Computed values

Calculations on monoclinic LaScOSe₂ in P2₁/m with r2SCAN+rVV10 yield a theoretical bandgap energy of 1.72 eV. With DFT (r2SCAN), we obtain for monoclinic Na₂TiSbO₅F in Pc a D_calc of 4.66 g/cc, an energy relative to competing phases of 35 meV atom⁻¹ and a crystal binding energy relative to isolated atoms of 4.89 eV atom⁻¹. Calculations on rhombohedral CsRb₂Au₃Bi₂ in R-3m with r2SCAN+rVV10 yield a formation energy per atom of -0.43 eV atom⁻¹. Calculations on orthorhombic ZnFeOCl₃ in Pmm2 with r2SCAN+U+rVV10 yield a net spin moment of 0.00 μ_B/atom. With r2SCAN+rVV10, we obtain for monoclinic MgMnCrSe₃ in Cm a largest site-resolved magnetic moment of 4.38 Bohr magnetons, a magnetization of 0.00 T, a Fermi-level spin polarization magnitude of 0.0 % and an energy by which FM order is favored over the best competing order of -22 meV per magnetic atom. With DFT (r2SCAN), we obtain for cubic Sc₄RhCd in F-43m a theoretical bandgap energy of 0.00 eV. Calculations on tetragonal TlBiO₂ in I-4m2 with DFT (PBEsol) yield a D_calc of 9.01 g/cc. Calculations on hexagonal UNiGa in P-62m with DFT (r2SCAN) yield an average volume per atom of 17.3 Å³ per atom. Measurements on it find a volume of 17.32 Å³/atom (diffraction).